Calculated properties

Formula, Symmetry, System, Functional, Remark, Result, lab value
monoclinic InSe, C2/m, "sheet, 3 layers", DFT (LDA), -, ionization energy 5.70 eV, -
TiCrN2, P4/mmm, "(110) surface, 4.2 Å film", DFT-r2SCAN, doubtful: it includes the strain energy of another functional's geometry, surface energy 1.40 J/m2, -
Sr2HfTiO6, Fm-3m, -, SevenNet-0 (machine-learned potential), doubtful: the cell and its end members may not have kept one structure, energy of mixing from SrTiO3 and SrHfO3 in the Pm-3m structure 3.517 meV/atom, -
GaTe, R3m, -, PBE+D3(BJ), -, volume 29.8 Å³/atom, GaTe (C2/m): volume = 29.94 Å³/atom (diffraction)
ordered Si0.5Ge0.5, P3m1, "(11-20) surface, 6.0 Å layer with hydrogen surface passivation", rev-vdW-DF2, -, electron affinity 3.30 eV, -
In2GaAlP4, Pm, -, DFT (LDA), -, mean electron mass 0.12 m_e, -
MnCoFeNi5, P4/mmm, -, DFT-PBEsol, -, energy of formation 0.01 eV/atom, -
MgZnSi2O6, R3, -, MACE-MPA-0 (machine-learned potential), -, elastic constant C44 55.90 GPa; highest zone-centre vibration of the computed cell 749.5 cm⁻¹; Poisson's ratio (Hill average) 0.285; longitudinal speed of sound in a polycrystal 8.251 km/s; transverse speed of sound in a polycrystal 4.523 km/s; elastic Debye temperature 717.0 K, -
NiWO4, P2/c, "(001) surface, 5.0 Å film", DFT-PBE, -, ionization energy 6.52 eV, -
MnFe6Co, P4/mmm, "Ir incorporated on the Co sublattice, 1 in every 4 substituted", DFT-r2SCAN, -, density of states within about 0.4 eV of the Fermi level 0.730 states/eV per atom; spin polarisation near the Fermi level -30.11 %; net spin moment of the cell 81.17 μB; largest spin moment on one atom 2.961 μB, -
Ni4GeSi, Pmn21, "(010) surface, 10.0 Å film", DFT-PBEsol, -, mean distance to the nearest neighbour 2.305 Å; distance between the film's outermost nuclei 9.351 Å; shortest distance between two atoms 2.150 Å, -
rutile (TiO2), -, "P incorporated on the O sublattice, 1 in every 16 substituted", PBEsol+U, -, net spin moment of the cell 0.998 μB; largest spin moment on one atom 0.337 μB, -
AgLiS, F-43m, -, LAK, -, volume 18.9 Å³/atom, -
demicheleite-(I) (BiSI), -, -, DFT-r2SCAN, -, volume 32.8 Å³/atom, volume = 29.62 Å³/atom (diffraction)
LiC, Immm, "(100) surface, film 9.1 angstroms in thickness", DFT (LDA), -, ionization energy 6.19 eV, -
Ga2Al4SbPAs4, C222, -, PBE+D3(BJ), -, mean electron mass 0.15 m_e, -
TaNbCN, R3m, "neutral Ta on the Nb site, supercell size: 28 atoms", DFT-r2SCAN, -, density of states within about 0.4 eV of the Fermi level 0.277 states/eV per atom, -
hematite (Fe2O3), -, -, DFT-HSE06, -, calculated band gap 2.25 eV, "band gap = 2.1 eV (hematite, n-type)"
Ga8P5N3, I-4m2, -, PBEsol+D3(BJ), doubtful: it includes the strain energy of another functional's geometry, energy of mixing from GaN and GaP in the F-43m structure 214.3 meV/atom, -
RhCo, P-6m2, -, PET-OMat-S (machine-learned potential), -, volume 12.7 Å³/atom, -
gamma''-Ni3Nb, -, -, DFT-r2SCAN, -, density of states within about 0.2 eV of the Fermi level 0.407 states/eV per atom; mean Fermi velocity 4.143 10⁵ m/s, -
trigonal Te, -, "(0001) surface, film 9.9 angstroms in thickness", r2SCAN+rVV10, -, work function 4.49 eV, "Te (A8, P3121): work function = 4.76 eV (photoelectric)"
Li2TaNbO6, R3, "neutral Ta-on-Nb antisite, 40-atom cell", PBE0@PBE, -, calculated widest gap near the Fermi level 6.178 eV; calculated gap between filled and empty levels 6.178 eV, -
Sc2AlGaO6, Cm, -, SevenNet-l3i5 (machine-learned potential), -, energy of formation -2.98 eV/atom, -